We ran LDA on GeZr<sub>2</sub>O<sub>6</sub> (space group Immm) and found that its atomic volume is 10.1 Å3/atom. When Mg<sub>4</sub>SSe<sub>2</sub>Te (space group P3m1) is calculated with PBE, the atomic volume is 27.6 Å3/atom. We ran r2SCAN+D3(BJ) on Cd<sub>2</sub>AsCl (space group P3m1) (pressurized to 1.5 GPa) and found that its atomic volume is 27.3 Å3/atom. When SiO2 (space group P6422) (+0.75% uniaxial strain along [1-100]) is calculated with BKS (force field), the atomic volume is 13.8 Å3/atom. Measurements on unstrained SiO2 (P6222) find a volume of 13.23 Å³/atom (diffraction). We ran SevenNet-l3i5 (machine-learned potential) on TiV2MoN4 (space group P-3m1) (P-3m1 order with 9% unlike pairs) and found that its atomic volume is 9.5 Å3/atom. When PdSn<sub>4</sub> (space group Ccce) is calculated with PET-MAD-S 1.6 (machine-learned potential), the atomic volume is 24.2 Å3/atom. Experiment gives it a volume of 23.55 Å³/atom (diffraction). We ran MACE-MPA-0 (machine-learned potential) on MnCo<sub>2</sub>Ni<sub>3</sub> (space group C2/m) and found that its atomic volume is 11.3 Å3/atom. When ordered Sc<sub>0.5</sub>In<sub>0.5</sub>N (space group P4/mmm) is calculated with rSCAN, the atomic volume is 12.0 Å3/atom.